## Co2PtPd [P4mm], -3.6% biaxial strain in the (110) plane
DFT (PBE) results
DOS within ~0.4 eV of E$_F$: 1.236 states/eV per atom
spin polarization P close to the Fermi level: -65.91 %
largest on-site spin moment: 1.932 μB
average in-plane stress (tensile positive): -11.69 GPa

## PdCo$_3$ [Imm2], nonmagnetic calculation
DFT (PBEsol) results
remark: doubtful
DOS within ~0.4 eV of E$_F$: 2.640 states/eV per atom

## TaMo$_3$S$_6$Se$_2$ [P3m1]
DFT (PBE) results
DOS within ~0.4 eV of E$_F$: 0.177 states/eV per atom

## WHfC$_2$ [P3m1]
DFT (r2SCAN) results
DOS within ~0.4 eV of E$_F$: 0.296 states/eV per atom

## Ge$_3$Si$_8$C [Cm], uniaxially strained by -4.5% along [100]
DFT (r2SCAN) results
DOS within ~0.4 eV of E$_F$: 0.068 states/eV per atom
energy relative to the unstrained structure: 11.15 meV atom⁻¹
longitudinal stress in uniaxial tension (+) or compression (−): -3.772 GPa

## Al$_4$Mo$_6$Nb$_5$Ta [C2], ε$_{biax}$ = -1.2% in the (001) plane
DFT (PBE) results
remark: doubtful
DOS within ~0.4 eV of E$_F$: 0.846 states/eV per atom

## Sb$_3$B$_5$N$_8$ [P3m1]
r2SCAN+D3(BJ) results
DOS within ~0.4 eV of E$_F$: 0.082 states/eV per atom

## SnMo$_3$S$_8$ [Imm2], ε$_{biax}$ = +2.25% in the (010) plane
GFN1-xTB (tight binding) results
DOS within ~0.4 eV of E$_F$: 0.197 states/eV per atom

## MoWV$_2$S$_8$ [Pmm2], ε$_{biax}$ = +0.8% in the (010) plane
PBE+D3(BJ) results
remark: doubtful
DOS within ~0.4 eV of E$_F$: 0.457 states/eV per atom

## trigonal ordered MnZn0.5Hg0.5Sb2 [#164]
DFT (r2SCAN) results
remark: not the ground state
DOS within ~0.4 eV of E$_F$: 0.461 states/eV per atom
spin polarization P close to the Fermi level: -23.32 %
largest on-site spin moment: 3.372 μB

## Ga$_6$Fe$_6$Hf [Immm], ε$_{biax}$ = +3% in the (001) plane
WC results
DOS within ~0.4 eV of E$_F$: 0.572 states/eV per atom
spin polarization P close to the Fermi level: -25.84 %
largest on-site spin moment: 1.969 μB

## W$_2$ReO$_9$ [P$\bar{3}$m1], uniaxial [11$\bar{2}$0] strain of -3%, laterally clamped
SCAN results
DOS within ~0.4 eV of E$_F$: 0.136 states/eV per atom
energy relative to the unstrained structure: 18.00 meV atom⁻¹
longitudinal stress in uniaxial tension (+) or compression (−): -14.14 GPa

## Ir$_2$RuTiO$_8$ [Cmm2], uniaxially strained by +0.8% along [010]
DFT (PBE) results
DOS within ~0.4 eV of E$_F$: 0.503 states/eV per atom
energy relative to the unstrained structure: 0.745 meV atom⁻¹
longitudinal stress in uniaxial tension (+) or compression (−): 2.953 GPa

## GeSi$_3$C$_3$Sn [Pm], uniaxially strained by +0.75% along [001]
DFT (PBE) results
DOS within ~0.4 eV of E$_F$: 0.127 states/eV per atom
energy relative to the unstrained structure: 0.511 meV atom⁻¹
longitudinal stress in uniaxial tension (+) or compression (−): 1.750 GPa

## NbAl5 [P6322]
RPBE results
remark: doubtful
DOS within ~0.4 eV of E$_F$: 0.508 states/eV per atom

## CuAgRbBr$_4$ [P4$_2$/mmc]
DFT (r2SCAN) results
DOS within ~0.4 eV of E$_F$: 0.192 states/eV per atom
energy per atom referenced to the I$\bar{4}$m2 atomic arrangement: 0.534 meV atom⁻¹

## Al$_3$Ti$_3$C$_5$ [P6$_3$/mmc], ε$_{biax}$ = +1% in the (0001) plane
DFT (PBEsol) results
DOS within ~0.4 eV of E$_F$: 0.139 states/eV per atom
energy relative to the unstrained structure: 3.006 meV atom⁻¹
average in-plane stress (tensile positive): 4.996 GPa

## MoWGeSi$_3$ [P4mm]
DFT (LDA) results
DOS within ~0.4 eV of E$_F$: 0.137 states/eV per atom

## NbTiO$_4$ [P$\bar{4}$2$_1$m]
DFT (PBE) results
remark: doubtful
DOS within ~0.4 eV of E$_F$: 0.517 states/eV per atom
spin polarization P close to the Fermi level: 26.38 %

## ReWS$_2$Se$_2$ [Pm], ε$_{biax}$ = +3% in the (001) plane
DFT (LDA) results
DOS within ~0.4 eV of E$_F$: 0.419 states/eV per atom
energy relative to the unstrained structure: 17.44 meV atom⁻¹
average in-plane stress (tensile positive): 5.113 GPa

## ScTaFe4 [P63mc]
DFT (PBEsol) results
DOS within ~0.4 eV of E$_F$: 0.960 states/eV per atom
spin polarization P close to the Fermi level: -5.84 %
largest on-site spin moment: 1.739 μB
experiment: ScTaFe4 (alloy, P63/mmc): ordered moment 0.38 μB (for Fe, 1.5 K, neutron powder diffraction)

## CsKNO8I [I-4m2], +2.4% uniaxial strain along [110]
DFT (PBE) results
remark: doubtful: the average over energy may be far from the value at the Fermi level itself, and can even change the other way
DOS within ~0.4 eV of E$_F$: 0.639 states/eV per atom

## Pt$_3$Fe [P4/mmm], uniaxially strained by +1.6% along [001]
DFT (LDA) results
DOS within ~0.4 eV of E$_F$: 1.018 states/eV per atom
largest on-site spin moment: 3.081 μB
experiment: unstrained Pt3Fe (phase not stated): ordered moment 3.3 μB (for Fe)

## Ti$_7$C$_3$N$_4$ [I4mm]
LAK results
DOS within ~0.4 eV of E$_F$: 0.319 states/eV per atom

## Zr5TiN6 [Pmmm], -2% biaxial strain in the (001) plane
AM05 results
DOS within ~0.4 eV of E$_F$: 0.337 states/eV per atom

## NbHf$_2$GeO$_8$ [C2/m]
DFT (PBE) results
remark: doubtful
DOS within ~0.4 eV of E$_F$: 0.185 states/eV per atom

## Al$_7$Co$_3$Ti$_6$ [Pmm2]
DFT (PBEsol) results
DOS within ~0.4 eV of E$_F$: 0.929 states/eV per atom
largest on-site spin moment: 0.012 μB

## Pt8Ge3Si5 [Pm]
DFT (LDA) results
DOS within ~0.4 eV of E$_F$: 0.252 states/eV per atom

## Pt2NiCu9 [P4/mmm], +3.6% shear strain between [001] and [100]
WC results
remark: doubtful
DOS within ~0.4 eV of E$_F$: 0.475 states/eV per atom

## Co3Ni5B4 [Amm2], at 8 GPa
DFT (PBE) results
DOS within ~0.4 eV of E$_F$: 0.891 states/eV per atom
spin polarization P close to the Fermi level: -17.87 %
largest on-site spin moment: 0.583 μB

## HfZr2TiN4 [Cm]
DFT (PBE) results
DOS within ~0.4 eV of E$_F$: 0.304 states/eV per atom
E − E(Pmm2 order, 62% unlike pairs): -5.680 meV atom⁻¹

## AlTi$_6$SiC$_4$ [P$\bar{6}$m2], ε$_{biax}$ = +3% in the (0001) plane
r2SCAN+D3(BJ)-ATM results
remark: doubtful: the average over energy may be far from the value at the Fermi level itself, and can even change the other way
DOS within ~0.4 eV of E$_F$: 0.303 states/eV per atom